DFT results

orthorhombic ordered Zn0.125Cd0.875S0.25Se0.5Te0.25 (Imm2) by vdW-DF3-opt1 (remark: doubtful: it includes the strain energy of another functional's geometry) → formation energy -0.51 eV/atom
tetragonal Ir2ZrCa (P4/mmm) by PBEsol → formation energy -0.60 eV/atom
monoclinic Mo3TaSe8 (Pm) by LDA (remark: doubtful: it includes the strain energy of another functional's geometry) → formation energy -0.75 eV/atom
rhombohedral Sr2TeBr2 (R-3m), 2D form, layer number N = 1 by r2SCAN+D3(BJ) → formation energy -2.33 eV/atom
rhombohedral Au3Y2Ca2 (R-3m) by SCAN+rVV10 (remark: doubtful: it includes the strain energy of another functional's geometry) → formation energy -0.89 eV/atom
SrRh2Ga2 (I4/mmm) by r2SCAN → formation energy -0.76 eV/atom
cubic ZnYMgCa (F-43m) by MS1 (remark: doubtful: it includes the strain energy of another functional's geometry) → formation energy -0.13 eV/atom
monoclinic Ti6C3N2 (C2/m) by PBEsol → formation energy -1.35 eV/atom
rhombohedral ordered Ga0.8Al0.2P0.6As0.4 (R3m) by LDA (remark: doubtful: it includes the strain energy of another functional's geometry) → formation energy -0.40 eV/atom
monoclinic ordered In0.6Ga0.4As0.8Sb0.2 (Cm) by vdW-DF3-opt2 (remark: doubtful: it includes the strain energy of another functional's geometry) → formation energy -0.19 eV/atom
PdNi5 (P-3m1) by HSE06 (remark: doubtful: it includes the strain energy of another functional's geometry) → formation energy -0.10 eV/atom
orthorhombic CoTi (Pnma) by PBEsol → formation energy -0.39 eV/atom; vs experimental value: CoTi (Pm-3m): formation enthalpy -82.6 kJ/mol (298 K, direct synthesis calorimetry)
tetragonal ordered Mg0.5Hg0.25Zn0.25Se (I-4) by PET-OMat-S (machine-learned potential) → formation energy -0.84 eV/atom
tetragonal YLaSbO2 (I4mm) by OFR2 (remark: doubtful: it includes the strain energy of another functional's geometry) → formation energy -2.83 eV/atom
SrCaMgAsSb (Cmc21) by PBEsol+D3 (remark: doubtful: it includes the strain energy of another functional's geometry) → formation energy -1.03 eV/atom
hexagonal ZnTi4N3 (P63/mmc) by r2SCAN+SOC → formation energy -1.56 eV/atom
cubic CuAu (Pm-3m) by r2SCAN+SOC → formation energy -0.06 eV/atom; vs experimental value: CuAu (phase not stated): formation enthalpy -4.46 kcal/mol, or -0.0967 eV/atom (298.15 K)
triclinic V2BaF12 (P1) by r2SCAN+rVV10 → formation energy -3.27 eV/atom
monoclinic Re3S3Se2Te (Cm) by vdW-DF2 (remark: doubtful: it includes the strain energy of another functional's geometry) → formation energy -0.09 eV/atom
HfCuSiAs (P4/nmm) by PBEsol → formation energy -0.60 eV/atom
La2Ir5Ni5 (Pmmm) by HSE06 → formation energy -0.37 eV/atom
Ba2SrY3Ag3In3 (Imm2) by r2SCAN (remark: doubtful: it includes the strain energy of another functional's geometry) → formation energy -0.31 eV/atom
orthorhombic Bi2MgBa2 (Ibam) by vdW-DF2 (remark: doubtful: it includes the strain energy of another functional's geometry) → formation energy -0.86 eV/atom
orthorhombic Al12RuFe3 (Amm2) by SevenNet-0 (machine-learned potential) → formation energy -0.39 eV/atom
tetragonal Cr2GdSi2 (I4/mmm) by r2SCAN (remark: doubtful) → formation energy -0.40 eV/atom
Na3LiO4 (Cm) by r2SCAN → formation energy -1.26 eV/atom
Ca6PdAu5 (Cmmm) by SevenNet-0 (machine-learned potential) → formation energy -0.80 eV/atom
rhombohedral AlIn4N2As3 (R3m) by r2SCAN+rVV10 → formation energy -0.18 eV/atom
rhombohedral Zn3Sc4Si (R-3m) by GAM (remark: doubtful: it includes the strain energy of another functional's geometry) → formation energy -0.34 eV/atom
orthorhombic ordered Mg0.5Cd0.5CuO2 (Cmmm) by SevenNet-0 (machine-learned potential) (remark: doubtful: the cell's symmetry or starting geometry may have kept it from a lower structure) → formation energy -1.12 eV/atom
monoclinic Sc7Y3 (C2/m) by LDA (remark: doubtful: it includes the strain energy of another functional's geometry) → formation energy 0.09 eV/atom
monoclinic CdKFBr2 (P21/m) by PBEsol → formation energy -1.72 eV/atom